{"compound": "Cu3Au-type CdPt₃", "system": "In substituting for Cd, 1 in 8", "method": "PET-OMat-S (machine-learned potential)", "substitution energy [eV]": -0.7}
{"compound": "(100) orthorhombic titanium monosilicide surface", "space_group": "Cmmm", "system": "10.9 Å film", "method": "GGA-PBE", "work function Φ [eV]": 3.9}
{"compound": "(112̄0) rhombohedral Mn₂SeTe surface", "space_group": "R3m", "system": "8.5 Å film", "method": "r²SCAN", "remark": "not the ground state", "electron affinity [eV]": 4.4}
{"compound": "SnCu", "system": "(10-10) film, about 7 Å thick", "method": "RPBE", "density of states within about 0.2 eV of the Fermi energy [states/eV per atom]": 0.521}
{"compound": "trigonal SnSiC₂", "space_group": "P3m1", "system": "P substituting for Si (site 1 of 2), 1 in 8", "method": "HSE", "calculated largest energy gap near the Fermi level [eV]": 1.387, "calculated energy of the lowest unoccupied state relative to the highest occupied state [eV]": 0.000}
{"compound": "orthorhombic zirconia", "space_group": "Pnma", "system": "N substituting for O (3-fold site), 12.5% N", "method": "GGA-PBEsol", "unit-cell edge length a [Å]": 7.678, "b [Å]": 3.439, "lattice constant c [Å]": 5.419, "doped-site bond distance d_avg, averaged over the 3 nearest neighbours [Å]": 2.135, "atomic volume change ΔΩ/Ω0 [%]": 1.131}
{"compound": "BaAg2TiSe4", "space_group": "I222", "method": "GGA-PBEsol", "E_f [eV atom⁻¹]": -0.9}
{"compound": "tetragonal magnesium germanium arsenide", "space_group": "I4̄2d", "method": "HSE06@PBE", "calculated band-gap energy [eV]": 1.4}
{"compound": "monoclinic ZrWMo₂Se₂Te₆", "space_group": "Pm", "method": "rev-vdW-DF2", "volume [Å³/atom]": 25}
{"compound": "trigonal MoSSe", "space_group": "P3m1", "method": "PBE+D3(BJ)", "unit-cell edge length a [Å]": 3.210, "lattice constant c [Å]": 24.79, "observed": "MoSSe (P3m1): a = 3.25 Å (film, 1 layer, 13 K, STM height profile)"}
{"compound": "Nb2S5", "space_group": "Pmmn", "method": "HSE", "remark": "doubtful: the step to a band edge, which was taken from another method's bands, may not hold here", "calculated band-gap energy [eV]": 0.5}
{"compound": "Mo3Se2S4", "system": "sheet", "method": "HSE", "electron affinity [eV]": 4.0}
{"compound": "1T-titanium disulfide", "system": "under +1.5% of biaxial strain in the (0001) plane", "method": "GFN1-xTB (tight binding)", "density of states within about 0.4 eV of the Fermi energy [states/eV per atom]": 0.530}
{"compound": "tetragonal WGeSi", "space_group": "I4mm", "system": "Sb substituting for Ge, 1 in 9", "method": "GGA-PBE", "density of states within about 0.4 eV of the Fermi energy [states/eV per atom]": 0.206}
{"compound": "face-centered cubic lanthanum", "system": "substitutional Y, 1 in 27", "method": "GGA-PBEsol", "remark": "doubtful", "substitution energy [eV]": 0.1}
{"compound": "(001) orthorhombic Ta₃Ge₂Si₄ surface", "space_group": "C222", "system": "13.2 Å film", "method": "GGA-PBEsol", "surface formation energy [J/m²]": 2.6}
{"compound": "(110) chalcopyrite silver indium selenide surface", "space_group": "I4̄2d", "system": "4.3 Å film", "method": "rev-vdW-DF2", "remark": "doubtful: it includes the strain energy of another functional's geometry", "surface formation energy [J/m²]": 0.4}
{"compound": "stishovite (SiO2)", "space_group": "P42/mnm", "system": "(110) surface, 8.9 Å film", "method": "GGA-PBEsol", "electron affinity [eV]": 4.3, "observed": "SiO2 (amorphous): electron affinity = 0.9 eV (300 K, approximate)"}
{"compound": "CuPt-ordered InAlP2", "space_group": "R3m", "system": "(11-20) surface, 4.1 Å film", "method": "LAK", "ionisation energy [eV]": 6.1}
{"compound": "monoclinic CdZn₃O₄", "space_group": "Pm", "system": "Mg substituting for Zn (site 1 of 3), 1 in 12", "method": "GGA-PBEsol", "substitution energy [eV]": -2.4}
{"compound": "(0001) β-silicon nitride surface", "system": "7.3 Å film", "method": "HSE", "calculated band-gap energy [eV]": 3.2, "observed": "bulk Si3N4 (Fd-3m): band gap = 4.85 eV (powder, soft X-ray emission and absorption)"}
{"compound": "rhombohedral MnFe₂Al", "space_group": "R3̄m", "system": "neutral vacant Al site, 32-atom cell", "method": "DFT-LDA", "remark": "doubtful", "net magnetic moment of the simulation cell (spin only) [μ_B]": 0.003, "maximum local spin moment [μ_B]": 1.965}
{"compound": "hexagonal Au₂InGa₂", "space_group": "P6₃/mmc", "system": "Al substituting for In, 1 in 6", "method": "r²SCAN", "substitution energy [eV]": 0.0}
{"compound": "(112̄0) trigonal GaAlN₂ surface", "space_group": "P3m1", "system": "4.7 Å film", "method": "GGA-PBEsol", "electron affinity [eV]": 3.9}
{"compound": "tetragonal AgTe₂Se", "space_group": "I4/mmm", "method": "r²SCAN", "density of states within about 0.4 eV of the Fermi energy [states/eV per atom]": 0.392}
{"compound": "orthorhombic Cu₂SeTe", "space_group": "Pmm2", "system": "neutral vacant Se site, 32-atom cell", "method": "r²SCAN+D3(BJ)", "mean outward NN displacement Δr around the defect [Å]": 0.139, "largest displacement magnitude among host-lattice atoms [Å]": 0.683}
{"compound": "(112̄0) trigonal platinum ditelluride surface", "space_group": "P3̄m1", "system": "10.1 Å film", "method": "revPBE", "density of states within about 0.2 eV of the Fermi energy [states/eV per atom]": 0.466}
{"compound": "InTe", "space_group": "R3m", "system": "sheet, 3 layers", "method": "PBE+D3(BJ)", "remark": "doubtful", "electron affinity [eV]": 4.2}
{"compound": "GdS", "space_group": "Fm-3m", "method": "GGA-PBEsol", "remark": "not the ground state", "density of states within about 0.4 eV of the Fermi energy [states/eV per atom]": 0.881, "spin polarisation of the electronic states near the Fermi level [%]": -58.98, "maximum local spin moment [μ_B]": 6.744}
{"compound": "TiNbRu4Al2", "space_group": "R-3m", "system": "(11-20) surface, 4.3 Å film", "method": "r²SCAN", "calculated band-gap energy [eV]": 0.0}
{"compound": "monoclinic ScInNb₂S₄Se₄", "space_group": "Cm", "method": "PET-OMAD-S (machine-learned potential)", "remark": "doubtful: it includes the strain energy of another functional's geometry", "mixing enthalpy with respect to Pm InNbS₂Se₂ and Pm ScNbS₂Se₂ [meV/atom]": 9.745}
{"compound": "(110) orthorhombic platinum digermanide surface", "space_group": "Pnnm", "system": "12.7 Å film", "method": "vdW-DF-cx", "remark": "doubtful: it includes the strain energy of another functional's geometry", "surface formation energy [J/m²]": 1.2}